At the PBE0@PBE level, rock-salt NaCl (space group Fm-3m) shows a calculated E$_g$ of 7.1 eV. Measurements on it find a band gap of 8.97 eV.
At the LDA level, cubic BaZrO$_3$ shows an isotropic Poisson ratio (VRH) of 0.252, a polycrystalline longitudinal sound velocity of 7.013 km s⁻¹, an aggregate shear-wave velocity V$_S$ of 4.041 km s⁻¹ and a θ$_D$ from elastic constants of 549.0 K. Experiment gives it a Poisson's ratio of 0.237 (polycrystal, 96% dense, 298 K) and a Debye temperature of 544 K (from elastic constants, ultrasonic pulse echo).
At the revPBE level, hexagonal CdTe shows a mean atomic volume of 37 Å³ per atom. As measured, CdTe (F-43m) has a volume of 34.01 Å³/atom (diffraction).
At the GGA-PBEsol level, trigonal ZrNb$_4$VN$_6$ (space group P3m1) (pressure: 12 GPa) shows a mean atomic volume of 10 Å³ per atom.
At the GGA-PBEsol level, cubic Cu (space group Fd$\bar{3}$m) shows a density of states within about 0.2 eV of the Fermi energy of 0.337 states/eV per atom.
According to GGA-PBEsol, monoclinic Sr$_2$AlTaO$_6$ (space group C2/m) (uniaxial [010] strain of -1.5%) has a mean atomic volume of 12 Å³ per atom.
At the PBE+D3(BJ) level, orthorhombic Sn$_2$CSe$_6$ (space group C222) shows a calculated E$_g$ of 0.0 eV.
According to SCAN, Pb2TiTaO6 (space group P4/mmm) (+1.6% uniaxial strain along [110], other dimensions held) (remark: doubtful) has a largest atomic spin magnetic moment of 0.542 Bohr magnetons.
At the MACE-MPA-0 (machine-learned potential) level, trigonal CsVMo$_2$O$_8$ (space group P$\bar{3}$m1) shows a mean atomic volume of 21 Å³ per atom. As measured, it has a volume of 18.45 Å³/atom (diffraction).
According to GGA-PBE, monoclinic LiNiO$_2$ (space group C2/m) (+4.5% equibiaxial strain in (100)) has a density of states within about 0.2 eV of the Fermi energy of 0.577 states/eV per atom, a Fermi-surface average of v$_F$ of 1.644 10⁵ m/s, a spin polarization P close to the Fermi level of 99.99 % and a largest atomic spin magnetic moment of 0.767 Bohr magnetons.
At the optB86b-vdW level, TiWSi4 (space group F222) shows a density of states within about 0.2 eV of the Fermi energy of 0.330 states/eV per atom.
According to vdW-DF, orthorhombic GeF$_2$ (space group Pnma) has a calculated E$_g$ (direct) of 4.542 eV.